Within DFT (LDA), L21 MnFe₂Ga (space group Fm3̄m, no. 225) (remark: not the ground state) is found to have a net spin moment of 0.52 μB/atom.
Within DFT-r2SCAN, AlB2-type chromium diboride is found to have a net spin moment of 0.67 μB/atom.
MgMoBr₆ (space group R3̄, no. 148) was studied in optB88-vdW, where its net spin moment equals 0.25 μB/atom.
Within HISS, CaLaPrZn (space group I4/mmm, no. 139) is found to have a net spin moment of 0.56 μB/atom.
Within DFT-r2SCAN, Rh₂Cu₃ (space group I4/mmm, no. 139) (at p = 8 GPa) (remark: doubtful) is found to have a net spin moment of 0.32 μB/atom.
Within SCAN, Ba2TiMnSe6 (space group P-3m1) (+0.75% biaxial strain in the (0001) plane) (remark: not the ground state) is found to have a net spin moment of 0.30 μB/atom.
BaCrNiAs₂ (space group I4̄m2, no. 119) ((100) plane strained biaxially by +1.2%) was studied in DFT-PBEsol, where its net spin moment equals 0.39 μB/atom.
Within vdW-DF-C09, Nb2Co3NiSi4 (space group C222) is found to have a net spin moment of 0.02 μB/atom.
Within DFT-PBEsol, IrCrO4 (space group Cmmm) is found to have a net spin moment of 0.25 μB/atom.
RhNi₇ (space group Fm3̄m, no. 225) was studied in DFT (LDA), where its net spin moment equals 0.57 μB/atom.
EuC2 (space group I4/mmm) was studied in DFT-HSE06, where its net spin moment equals 2.33 μB/atom. In the lab, EuC2 (C2/c) shows a saturation moment per atom of 2.233 μB (ceramic, 2.5 K, vibrating sample magnetometry up to 14 T).
Fe₅Ir (space group C2/m, no. 12) was studied in DFT-HSE06, where its net spin moment equals 2.62 μB/atom.
Ca2Rh3 (space group Immm) was studied in r²SCAN+rVV10, where its net spin moment equals 0.28 μB/atom.
Within OFR2, FeGe2 (space group I4/mcm) (+2.4% biaxial strain in the (110) plane) is found to have a net spin moment of 0.48 μB/atom.
Within DFT (LDA), L12 Fe3Pt (space group Pm-3m) (+1.2% biaxial strain in the (110) plane) is found to have a net spin moment of 2.03 μB/atom. When unstrained Fe3Pt (Cu3Au (L1_2) type, ordered, Pm-3m) is measured, the saturation moment per atom is 2.2 μB (extrapolated to 0 K, magnetization).
Within AM05, Co₂AgAl (space group P3m1, no. 156) (+1% axial strain in the [11̄00] direction) is found to have a net spin moment of 0.80 μB/atom.
Within DFT-PBEsol, FeRh₂In (space group Fm3̄m, no. 225) is found to have a net spin moment of 1.06 μB/atom.
BaCoSiO₆ (space group P312, no. 149) (with the lattice vectors of BaIrSiO₆) was studied in LAK, where its net spin moment equals 0.33 μB/atom.
LiMn3S4F2 (space group P-3m1) (+2% uniaxial strain along [11-20], other dimensions held) was studied in rVV10, where its net spin moment equals 1.19 μB/atom.
iron distannide (space group I4/mcm, no. 140) was studied in BLYP (remark: not the ground state), where its net spin moment equals 0.53 μB/atom.
CaInVF₆ (space group P312, no. 149) (-2.25% axial strain in the [0001] direction) was studied in HSEsol, where its net spin moment equals 0.22 μB/atom.
L12 Pt₃Ni was studied in r²SCAN+SOC (remark: doubtful: the run may have ended in a false, metastable or unconverged electronic or spin state), where its net spin moment equals 0.42 μB/atom.
HfVSe₄ (space group P2/m, no. 10) was studied in DFT (LDA), where its net spin moment equals 0.10 μB/atom.
ZrFe₄Au (space group F4̄3m, no. 216) ((001) plane strained biaxially by -1.5%) was studied in r²SCAN+rVV10, where its net spin moment equals 1.53 μB/atom.
corundum-type V2O3 (space group R-3c) (-2.4% biaxial strain in the (10-10) plane) was studied in DFT (LDA), where its net spin moment equals 0.49 μB/atom.
Mn₂Pt₃Cu (space group P4/mmm, no. 123) was studied in DFT-r2SCAN, where its net spin moment equals 0.00 μB/atom.
CoPdAgIn (space group Pmmm, no. 47) was studied in DFT-r2SCAN, where its net spin moment equals 0.44 μB/atom.
Within DFT-PBEsol, CrMo2Ru6Si3 (space group Immm) is found to have a net spin moment of 0.20 μB/atom.
Sr2NiO2F2 (space group I4/mmm) was studied in BLYP+SOC, where its net spin moment equals 0.10 μB/atom.
Gd3GaC (space group Pm-3m) was studied in WC, where its net spin moment equals 4.26 μB/atom.
Sr3Mn2O8 (space group R-3m) was studied in PBEsol+U, where its net spin moment equals 0.31 μB/atom.
GdIr2Si2 (space group I4/mmm) was studied in MGGAC, where its net spin moment equals 0.00 μB/atom.